Simulation summary

Ru2PdNi3GeSi2 (space group Ama2); PBEsol; density of states within about 0.4 eV of the Fermi energy: 0.602 states/eV per atom; total energy with respect to the Amm2 configuration with 67% unlike-atom pairs: -0.969 meV atom⁻¹
Li2TaO3 (space group Immm); OFR2; calculated band gap Eg: 0.00 eV
SmCoSi (space group P4/nmm); mBEEF; net magnetization: 2.09 μB/atom
rhombohedral perovskite BiAlO3; HSE06; calculated band gap Eg: 4.02 eV
Fe2Sb3 (space group R-3c); PBEsol; stiffness matrix element C44: 98.06 GPa; polycrystalline Poisson's ratio ν (Hill average): 0.331; longitudinal sound velocity vl (polycrystalline): 4.590 km/s; polycrystalline transverse sound velocity: 2.306 km/s; Debye characteristic temperature from elastic data: 289.9 K
Pd8Ga6SnGe (space group R3), -0.5% biaxial strain in the (0001) plane; PET-OMAD-S (machine-learned potential); cell volume per atom: 15.0 Å³ per atom
chalcopyrite CdSnAs2 (space group I-42d), +0.75% biaxial strain in the (110) plane; PBEsol; R(589 nm): 38.13 %; refractive index n (λ = 589 nm): 3.337; Im(ñ) at 589 nm: 1.663; refractive index n (λ = 193 nm): 1.028; Im(ñ) at 193 nm: 2.283; vs measured: unstrained CdSnAs2 (I-42d): refractive index 3.7 (experimental value quoted from a compilation)
ordered ScAs0.5Sb0.5 (space group R-3m); TM; density of states within about 0.2 eV of the Fermi energy: 0.190 states/eV per atom; average band velocity magnitude at EF: 6.695 10⁵ m/s; energy per atom referenced to the P63/mmc structure: 10.08 meV atom⁻¹